First-principles data

1. rock-salt SiC (Fm-3m), +1% biaxial strain in the (001) plane: PET-OMat-S (machine-learned potential) (remark: without LO-TO splitting) top optical phonon 469 cm-1; vs measured: unstrained SiC (3C (zinc blende), F-43m): highest zone-centre phonon 797.5 cm⁻¹ (292 K, FTIR reflectance)
2. NaCl-type YSb: PET-OMAD-S (machine-learned potential) volume 28.6 Å³/atom; vs measured: volume 29.28 Å³/atom (diffraction)
3. LaYRh6Al4 (P6/mmm): r²SCAN (remark: doubtful) density of states within about 0.4 eV of the Fermi level 0.489 states/eV per atom
4. C1 Si1 Ta1 W1 (R3m, No. 160): r²SCAN density 12.40 g/cm³, mean distance to the nearest neighbour 2.272 Å, lattice constant a 3.105 Å, lattice constant c 19.47 Å, mean distance from the Ta site to its 3 nearest neighbours 2.169 Å
5. Si4 Ta1 Ti1 (F222, No. 22): GGA-PBE density of states within about 0.2 eV of the Fermi level 0.255 states/eV per atom
6. Na5 Ni1 O2 S1 (P4/mmm, No. 123): GGA-PBEsol (remark: doubtful: the average over energy may be far from the value at the Fermi level itself, and can even change the other way) density of states within about 0.2 eV of the Fermi level 0.611 states/eV per atom
7. Al1 In2 P2 Sb1 (P3m1, No. 156), at the lattice parameters of In2AlAs2Sb: r²SCAN mean distance to the nearest neighbour 2.616 Å, mean distance from the P site to its 4 nearest neighbours 2.610 Å
8. Al1 Ga1 O3 (Cm, No. 8), +0.75% biaxial strain parallel to (100): MACE-MPA-0 (machine-learned potential) volume 10.4 Å³/atom